crystal; space group; system; expt.; theory; remark; calculated lowest direct band-gap energy E_dir [eV]
BaCO3; Pnma, orthorhombic; (001) slab, t_film = 8.9 Å; -; LDA; -; 3.619
InAlPBi; R3m; (11-20) surface, 4.3 Å film; -; PBEsol; -; 1.617
B4N3P; R-3m, rhombohedral; -; -; GLLB-SC; -; 4.747
ordered AlP0.5Sb0.5; P3m1, trigonal; (11-20) slab, t_film = 6.1 Å; -; HSE06@PBE; -; 1.540
ordered Na0.75Li0.25S; P-6m2, hexagonal; (11-20) slab, t_film = 6.5 Å; -; PBEsol; -; 1.216
Bi2S3; R-3m, rhombohedral; two-dimensional (2D) nanosheet, 2-layer stack; Bi2S3 (Pnma): smallest direct gap = 1.7 eV (electrodeposited film); HSE06@PBE; -; 1.417
InOCl; Pmmn, orthorhombic; -; -; HSE06; -; 4.119
CuBiOTe; P4/nmm, tetragonal; (100) slab, t_film = 4.1 Å; -; r2SCAN; doubtful: the gap is so narrow that the bands may be crossed or inverted; 0.767
Ruddlesden-Popper Ba2ZrO4; I4/mmm; -; -; HSE06@PBE; -; 5.137
ordered SnS0.5Se0.5; Pmc21, orthorhombic; two-dimensional (2D) nanosheet, 3-layer stack; -; HSE06@PBE; -; 1.403
Cs2ZrI6; Fm-3m, cubic; -; -; HSE06@PBE; -; 3.031
WSeTe; P-3m1, trigonal; two-dimensional (2D) nanosheet, 2-layer stack; -; rev-vdW-DF2; -; 1.332
vacancy-ordered double perovskite Cs2SnBr6; Fm-3m; -; -; HSE06@PBE; -; 2.361
Li2ScBiS4; C2/m, monoclinic; -; -; HSEsol; -; 2.735
half-Heusler YNiBi; -; (110) slab, t_film = 9.0 Å; -; HSE06; -; 0.314
SiGe5; I-4m2, tetragonal; (100) slab, 4.0-Å-thick slab passivated with hydrogen; -; r2SCAN; -; 2.262
beta-Sn3N4; -; (0001) slab, t_film = 5.2 Å; bulk Sn3N4 (γ, spinel, Fd-3m): band gap = 1.6 eV (direct, approximate); LDA; doubtful: the gap is so narrow that the bands may be crossed or inverted; 0.195
ordered Hf0.5Zr0.5Se3; Pm, monoclinic; two-dimensional (2D) nanosheet, 1 monolayer; -; PBE+D3(BJ); -; 0.519
GeI2; R-3m; sheet, 3 layers; bulk GeI2 (P-3m1): band gap = 2.59 eV (optical measurement); rev-vdW-DF2; -; 2.084
perovskite CaTiO3; Pnma, orthorhombic; (001) slab, t_film = 5.3 Å; bulk CaTiO3 (orthorhombic perovskite, Pnma): smallest direct gap = 3.5 eV (Gamma-Gamma, approximate); PBEsol; -; 3.208
Al3PAs2; Cc, monoclinic; (010) slab, t_film = 6.0 Å; -; HSE06@PBE; -; 0.854
ordered Cs0.5Rb0.5H; R-3m, rhombohedral; (11-20) slab, t_film = 10.7 Å; -; HSE06; -; 2.836
Y3Sc2InN6; -; (010) surface slab, ~7 Å slab cut parallel to the {110} planes of the tetragonal parent structure; -; HSE06; -; 1.861
ordered Mg0.5Cd0.5Se0.75Te0.25; P3m1, trigonal; (11-20) slab, t_film = 4.4 Å; -; RPBE; -; 2.835